Simulation summary

1. tetragonal GeZnO2 (space group P4/nmm): DFT (PBE) (remark: doubtful: it includes the strain energy of another functional's geometry) formation energy -1.06 eV/atom
2. hexagonal Nb5TaN6 (space group P-62m): revPBE volume 10.9 Å³/atom
3. rhombohedral ZrRu2CaO6 (space group R32), at a pressure of 10 GPa: DFT (r2SCAN) density of states within about 0.2 eV of the Fermi level 0.356 states/eV per atom, spin polarisation near the Fermi level -98.19 %, largest spin moment on one atom 0.776 μB
4. tetragonal SnPbSTe (space group P4/mmm), at a pressure of 1 GPa: DFT (PBE) volume 30.0 Å³/atom
5. rhombohedral Ru4GeSi3 (space group R3), ε_biax = +2% in the (0001) plane: DFT (PBEsol) lattice constant a 6.790 Å, lattice constant c 8.152 Å, density 8.589 g/cm³, mean distance to the nearest neighbour 2.404 Å, shortest distance from Si to its first shell of neighbours 2.405 Å, longest distance from Si to its first shell of neighbours 2.998 Å
6. beta-quartz SiO2, +1% uniaxial deformation along [0001], cell otherwise fixed: vdW-DF2 lowest optical phonon at the zone centre (negative if imaginary) -67.96 cm⁻¹
7. hexagonal NiCeAs (space group P6_3/mmc): WC density of states within about 0.2 eV of the Fermi level 2.018 states/eV per atom, largest spin moment on one atom 0.000 μB
8. vacancy-ordered double perovskite PtRb2I6, ε_biax = +1.5% in the (001) plane: DFT (PBEsol) volume 38.9 Å³/atom [experimental value: unstrained PtRb2I6 (Fm-3m): volume 39.20 Å³/atom (diffraction)]
9. tetragonal CaBa4O5 (space group I4/mmm): rigid-ion Morse (force field) (remark: without LO-TO splitting) highest zone-center phonon 520 cm-1
10. orthorhombic GaScYN3 (space group Cmmm), with the lattice vectors of YScInN3: DFT (PBEsol) calculated band gap 0.57 eV
11. TaVO5 (space group Pm): DFT (r2SCAN) (remark: doubtful: it includes the strain energy of another functional's geometry) formation energy -2.69 eV/atom
12. orthorhombic ZrSi4Ge5 (space group Imm2): DFT (PBEsol) formation energy 0.17 eV/atom
13. PdPtCo2O4 (space group P2/m): DFT (PBE) calculated band gap 0.00 eV
14. orthorhombic SiGe (space group Pmma), ε_biax = -1.2% in the (100) plane: DFT (PBE) lattice constant a 3.988 Å, lattice constant b 3.927 Å, lattice constant c 5.539 Å, density 3.857 g/cm³, mean distance to the nearest neighbour 2.396 Å, shortest distance from Ge to its first shell of neighbours 2.409 Å
15. WRu3 (space group P63/mmc): PW91 density of states within about 0.2 eV of the Fermi level 1.021 states/eV per atom
16. tetragonal Nb2TiNaO6 (space group P4/mmm): DFT (PBEsol) (remark: doubtful) density of states within about 0.2 eV of the Fermi level 0.369 states/eV per atom, spin polarisation near the Fermi level 49.19 %
17. trigonal HfSiC2 (space group P3m1): DFT (PBEsol) electron effective mass 0.58 m_e
18. GeSi2N4 (space group P21/m), -3.6% biaxial strain in the (001) plane: GFN1-xTB (tight binding) energy relative to the unstrained cell 30.27 meV/atom, mean in-plane stress, positive in tension -11.74 GPa
19. monoclinic TaBiBa2O6, ε_biax = -1.5% in the (100) plane: PET-OMAD-S (machine-learned potential) volume 15.3 Å³/atom
20. trigonal ScGe2SbS5 (space group P3m1): vdW-DF electron effective mass 0.62 m_e
21. orthorhombic TiW2HfO8 (space group Cmmm), uniaxial strain ε = +0.5% along [001]: DFT (r2SCAN) volume 11.4 Å³/atom
22. Mg2CdZn5S8 (space group R3m): DFT (PBE) lattice constant a 3.932 Å, lattice constant c 77.41 Å, density 3.578 g/cm³, mean distance to the nearest neighbour 2.384 Å
23. tetragonal Sr2K5Sb3 (space group I4/mmm): PBE0 calculated band gap 1.68 eV
24. tetragonal In3PAs2 (space group I-4m2): GFN1-xTB (tight binding) elastic constant C44 21.45 GPa, Poisson's ratio (Hill average) 0.366, Vickers hardness (empirical estimate) 2.548 GPa, longitudinal speed of sound in a polycrystal 3.887 km/s, transverse speed of sound in a polycrystal 1.788 km/s, elastic Debye temperature 198.6 K
25. cadmoindite (In2CdS4): DFT (PBEsol) formation energy -0.63 eV/atom
26. Co2ZrSi2 (space group I4/mmm), +3% biaxial strain in the (001) plane: DFT (PBEsol) lattice constant a 3.814 Å, lattice constant c 9.352 Å, density 6.475 g/cm³, mean distance to the nearest neighbour 2.378 Å, shortest distance from Co to its first shell of neighbours 2.237 Å, longest distance from Co to its first shell of neighbours 2.237 Å
27. rhombohedral NbBiCs4I12 (space group R-3m): DFT (PBEsol) (remark: doubtful) hole mass (harmonic mean over directions) 1.312 m_e
28. rock-salt RbI: DFT (r2SCAN) volume 50.7 Å³/atom [experimental value: volume 49.47 Å³/atom (diffraction)]
29. orthorhombic NbLaO4 (space group Cmmm): DFT (PBE) hole mass (harmonic mean over directions) 1.345 m_e
30. monoclinic Si8C7Ge (space group Pm), ε_biax = +1% in the (001) plane: DFT (PBE) volume 11.8 Å³/atom
31. orthorhombic Mg4H7F (space group Amm2): PET-MAD-S 1.6 (machine-learned potential) volume 10.2 Å³/atom
32. trigonal Ge2Sb2Te5, +2% uniaxial deformation along [11-20], cell otherwise fixed: rev-vdW-DF2 energy relative to the unstrained cell 2.946 meV/atom, uniaxial stress, positive in tension 1.571 GPa